First-principles data

HSE06 predicts that Mg₂MnHgTe₄ in P3m1 (on the lattice of Mg2CdHgTe4) (remark: without LO-TO splitting) has a maximum zone-center phonon frequency (no LO-TO splitting) of 262 cm-1. HSE06 predicts that BaPdO₃ in R3̄ has a computed bandgap of 2.42 eV. AM05 predicts that HfWNb₂C₄ in Pmmm has an average DOS within approximately ±0.2 eV of the Fermi level of 0.335 states/eV per atom. PET-OMat-S (machine-learned potential) gives Li2CaSi in F-43m a bulk modulus B0 of 35 GPa. r²SCAN+D3(BJ) predicts that BiSbSe₃ in P2/m has a reciprocal of the direction-averaged inverse hole effective mass of 0.251 mₑ, a maximum zone-centre vibrational frequency of the computational cell of 198.7 cm-1 and a ΔE_mix vs. R3̄m Bi₂Se₃ and R3̄m Sb₂Se₃ of 1.154 meV per atom. r2SCAN predicts that Hf₅BN₄ in I4/m (at 3 GPa) (remark: without LO-TO splitting) has a maximum zone-center phonon frequency (no LO-TO splitting) of 690 cm-1. PET-OMat-S (machine-learned potential) predicts that WCo2B4 in Immm has a bulk modulus B0 of 314 GPa. PBEsol predicts that Pt₅SnSb in P4/mmm has an average DOS within approximately ±0.2 eV of the Fermi level of 0.434 states/eV per atom. PBEsol+U gives Mg₂ZrO₄ in C2/m a reciprocal of the direction-averaged inverse hole effective mass of 0.953 mₑ, a modulus of rigidity (Hill average) of 55.84 GPa, a Young's modulus (Voigt–Reuss–Hill average) of 146.8 GPa, a Hill-averaged Poisson ratio of 0.315 and a polycrystalline P-wave velocity of 7.471 km s⁻¹. HSE06 gives Mg₂CdZn₃O₆ in P3m1 a V/N of 10.1 Å³/atom. HISS predicts that CuYTe₂ in I4̄2d (on the lattice of CuInTe2) has a computed bandgap of 2.10 eV. Experiment gives unstrained CuYTe2 (low-temperature trigonal, P-3m1) a band gap of 0.6 eV (ceramic). EAM (force field) predicts that Zr₃PdAu₅Al₃ in Imm2 (remark: without LO-TO splitting) has a maximum zone-center phonon frequency (no LO-TO splitting) of 207 cm-1.